Computed values

crystal, space group, experiment, method, calculated bandgap energy [eV]
orthorhombic BaSr₃Ga₂Nb₂O₁₂, "Ibam, no. 72", -, HSE06 hybrid DFT, 4.84
tetragonal Cd₂ZnBeTe₄, "I-42m, no. 121", -, HSE06+D3, 2.30
orthorhombic Sc₂TiO₅, "Pnma, no. 62", -, HSE06 hybrid DFT, 4.87
cubic Sc₃HgC, "Pm-3m, no. 221", -, r2SCAN meta-GGA, 0.00
orthorhombic Bi₃Te, "Pmm2, no. 25", "Bi3Te (phase not stated): band gap = 0 eV (a metal, no gap)", r2SCAN+rVV10, 0.00
CsGa4O(OH)3F8, Pm, -, HSE06 hybrid DFT, 5.49
Sr4PbO6, R-3c, -, HSE06 hybrid DFT, 3.45
monoclinic KCr₁₅S₂₄, "P2, no. 3", -, r2SCAN meta-GGA, 0.00
orthorhombic Ce₇Y₂Pt₂Pa₂O₂₄, "Immm, no. 71", -, r2SCAN meta-GGA, 0.78
HfTa2Co2CuInSn2, P3m1, -, TASK, 0.58
tetragonal Cs₂LiCuTeSe, "P4/nmm, no. 129", -, r2SCAN+rVV10, 0.59
Ba2BiInS5, Cmc21, band gap = 1.55 eV, r2SCAN+rVV10, 1.80
cubic Sr₂P₇Br, "P2₁3, no. 198", -, HSE06 hybrid DFT, 2.83
hexagonal BeO (beryllium monoxide), "P6₃mc, no. 186", "BeO (wurtzite, P63mc): band gap = 10.59 eV", r2SCAN meta-GGA, 8.51
cubic HfPtSn, "F-43m, no. 216", -, HSE06 hybrid DFT, 1.23
monoclinic Mg₉Al₂P₈, "Cc, no. 9", -, HSE06 hybrid DFT, 1.98
orthorhombic Ni₃Si₂, "Pnma, no. 62", -, DFT (PBEsol), 0.00
tetragonal CuFeS₂ (copper iron disulfide), "I-42d, no. 122", band gap = 0.53 eV, HSE06 hybrid DFT, 1.58
Ba2Sr2CdSc2HfO8Te2, I-4m2, -, HSE06 hybrid DFT, 2.86
hexagonal Cr₅N₆, "P6₃/mcm, no. 193", -, r2SCAN meta-GGA, 0.31
ThTe2, P-3m1, -, DD-r2SCANH with spin-orbit coupling, 2.15
rocksalt barium polonide, -, -, HSE06 hybrid DFT, 2.06
tetragonal ZnP₂ (zinc diphosphide), "P4₁2₁2, no. 92", "band gap = 2.14 eV (300 K, indirect absorption edge)", HSE06 hybrid DFT, 2.14
tetragonal Zn₂SiS₄, "I-42m, no. 121", -, HSE06 hybrid DFT, 3.99